Hg4SeSTe2 (space group P4/mmm); PET-OMat-S (machine-learned potential); bulk modulus 51 GPa
AlNbO4 (space group P21/c); MACE-MPA-0 (machine-learned potential); shear modulus (Hill average) 97.79 GPa; Young's modulus (Hill average) 259.5 GPa; Poisson's ratio (Hill average) 0.327; longitudinal speed of sound in a polycrystal 8.496 km/s; transverse speed of sound in a polycrystal 4.308 km/s; elastic Debye temperature 675.0 K
nevskite (BiSe), +0.8% (0001) biaxial strain; PBE+D3(BJ); strain normal to the (0001) plane -0.938 %
Ba3ZrTi2O9 (space group Pmm2, No. 25), +2% [001] uniaxial strain; rev-vdW-DF2; mean electron mass 0.71 m_e
orthorhombic GeS2; r²SCAN (remark: doubtful: it includes the strain energy of another functional's geometry); energy relative to the P42/nmc structure -39.69 meV/atom
MoAsI (space group Pnma), -0.5% biaxial strain in the (001) plane; PBE+D3(BJ); lattice constant a 6.289 Å; lattice constant b 3.397 Å; lattice constant c 12.36 Å; density 7.492 g/cm³; mean distance to the nearest neighbour 2.619 Å; shortest distance from As to its first shell of neighbours 2.577 Å
TiPt3Al2 (space group P-3m1, No. 164); GGA-PBEsol; density 12.83 g/cm³; mean distance to the nearest neighbour 2.588 Å; lattice constant a 4.294 Å; lattice constant c 5.567 Å; mean distance from the Pt site to its first shell of neighbours 2.882 Å
Ti2Te3 (space group P-31c, No. 163), +0.8% [0001] uniaxial strain; LDA; density of states within about 0.4 eV of the Fermi level 0.831 states/eV per atom
EuCo9In2 (space group P4/mbm); PBE+U; lattice constant a 8.276 Å; lattice constant c 4.932 Å
TiSnTe4 (space group P2/m, No. 10), -1% [010] uniaxial strain; PBE+D3(BJ); density of states within about 0.2 eV of the Fermi level 0.529 states/eV per atom; energy relative to the unstrained cell 0.609 meV/atom; uniaxial stress, positive in tension -0.601 GPa
Sr2AlMnO5F (space group Pmmm, No. 47); r²SCAN (remark: not the ground state); largest spin moment on one atom 2.732 μB
19H-SiC, +1.5% (0001) biaxial strain; r²SCAN; strain normal to the (0001) plane -0.246 %
Ru2CoNiPt4 (space group R-3m); SevenNet-0 (machine-learned potential); energy of formation 0.10 eV/atom
TlInS2 (space group I4/mcm, No. 140), in the unit cell of TlInSe2; r²SCAN (remark: without LO-TO splitting); top optical phonon 322 cm-1
LaCuPb (space group P63/mmc, No. 194); PET-OMat-S (machine-learned potential); volume 25.8 Å³/atom
ordered MoSe1.5Te0.5 (space group P3m1, No. 156), +0.75% [0001] uniaxial strain; HSE06@PBE; calculated band gap 1.05 eV; vs measured: MoSe1.5Te0.5 (alloy, P63/mmc): optical gap = 1.42 eV (1 layer, photoluminescence peak)